With r²SCAN, we obtain for a (100) slab of lanthanum rhodium nickel phosphide LaRhNiP₂ [P4/nmm] (t_film = 6.1 Å) a calculated band gap of 0.00 eV.
Calculations on ordered AlAs₀.₂₅P₀.₂₅Sb₀.₅ [C2] with GW (G₀W₀@r2SCAN) yield a calculated band gap of 1.82 eV.
Calculations on a (001) slab of rhodium indium selenide Rh₄InSe₈ [F4̄3m] (t_film = 10.5 Å) with HSE06 yield a calculated band gap of 0.00 eV.
Calculations on a thin (001)-oriented layer of intermetallic MoRu₆ (parent-cubic {210} orientation, thickness of about 12 Å, with replacement of the outermost ruthenium by nickel) with HISS yield a calculated band gap of 0.00 eV.
Calculations on a (100) slab of strontium zinc germanide SrZn₂Ge₂ [P4/nmm] (t_film = 6.5 Å) with HSE06 yield a calculated band gap of 0.00 eV. Experimentally, bulk SrZn2Ge2 (I4/mmm) has a band gap of 0 eV (metallic, no gap).
With PBEsol, we obtain for intermetallic Ir₄Rh₅Ni (110) [P4/mmm] (t_film = 3.8 Å) a calculated band gap of 0.00 eV.
With LAK, we obtain for AlLuO₃ perovskite a calculated band gap of 6.97 eV.
With r2SCAN-L, we obtain for Ga₂NP (010) [Cm] (t_film = 8.8 Å) a calculated band gap of 0.73 eV.
With rVV10, we obtain for intermetallic CoAl₃ (0001) [P6₃/mmc] (t_film = 11.2 Å) a calculated band gap of 0.00 eV.
With r²SCAN, we obtain for the (101) surface of Y5CuGa4 [P4/mmm] (10.2 Å film) a calculated band gap of 0.00 eV.
With HSE06, we obtain for RuTlTeO6 [P312] a calculated band gap of 0.00 eV.
With sX-LDA, we obtain for the (100) surface of BaBF5 [Pmn21] (12.4 Å film) (remark: doubtful: the run may have ended in a false, metastable or unconverged electronic or spin state) a calculated band gap of 9.01 eV.
With HSE06, we obtain for the (11-20) surface of ZrGe2O6 [P-31m] (9.8 Å film) a calculated band gap of 5.42 eV.
With vdW-DF, we obtain for YCuSTe [P21/c] a calculated band gap of 0.60 eV.
With HSE06, we obtain for a (010) slab of cobalt aluminum silicide Co₄Al₅Si [C2/m] (t_film = 4.0 Å) a calculated band gap of 0.00 eV.
With HSE06, we obtain for the barium magnesium titanium oxide BaMg₂Ti₂O₇ [Cmm2] a calculated band gap of 2.46 eV.
With HSEsol, we obtain for the (001) surface of Co5Pt2 [C2/m] (17.1 Å film) a calculated band gap of 0.00 eV.
With SCAN, we obtain for the (001) surface of IrN2 [P21/c] (6.9 Å film) a calculated band gap of 0.00 eV.
With HSEsol, we obtain for the zirconium zinc sulfide Zr₄Zn₂S [C2/m] a calculated band gap of 0.00 eV.
With HISS, we obtain for a thin (112̄0)-oriented layer of intermetallic Ag₅Al (film thickness ~9 Å, {110}-oriented with respect to the parent cubic axes) a calculated band gap of 0.00 eV.
Calculations on the (010) surface of W2MoVO8 [Cmm2] (6.8 Å film) with PBEsol yield a calculated band gap of 0.00 eV.
With SCAN+rVV10, we obtain for intermetallic SrTiIr (100) [P4/nmm] (t_film = 6.4 Å) a calculated band gap of 0.00 eV.
With vdW-DF-cx, we obtain for AlAsIn₃N₃ [Pm] a calculated band gap of 0.00 eV.
Calculations on the vanadium manganese silicide V₅MnSi₂ [P4̄m2] with PBEsol yield a calculated band gap of 0.00 eV.
Calculations on the lead oxide Pb₃O₄ [Pbam] with HSE06 yield a calculated band gap of 2.04 eV. Experiment gives Pb3O4 (red lead, P42/mbc) a band gap of 2.25 eV.
With RS-DDH, we obtain for Mg3Sc2SiO8 [Cm] a calculated band gap of 6.63 eV.
Calculations on LiLuSTe (112̄0) [P3m1] (t_film = 12.2 Å) with HISS+SOC yield a calculated band gap of 2.94 eV.
Calculations on ordered Hf₀.₅Zr₀.₅Si (110) [P4/mmm] (t_film = 13.3 Å) with PBEsol yield a calculated band gap of 0.00 eV.
Calculations on the silver bismuth oxide Ag₃BiO₄ [P4̄3n] with PBEsol yield a calculated band gap of 0.00 eV.
With HSE06, we obtain for intermetallic RhPd₄Zn₅ (101) [P4/mmm] (t_film = 5.9 Å) a calculated band gap of 0.00 eV.
Calculations on the (100) surface of TaMo10 [C2/m] (16.8 Å film) with HSE06 yield a calculated band gap of 0.00 eV.
With HSE06, we obtain for a (112̄0) slab of sodium lithium strontium phosphide Na₂Li₂SrP₂ [R3̄m] (t_film = 6.6 Å) a calculated band gap of 1.26 eV.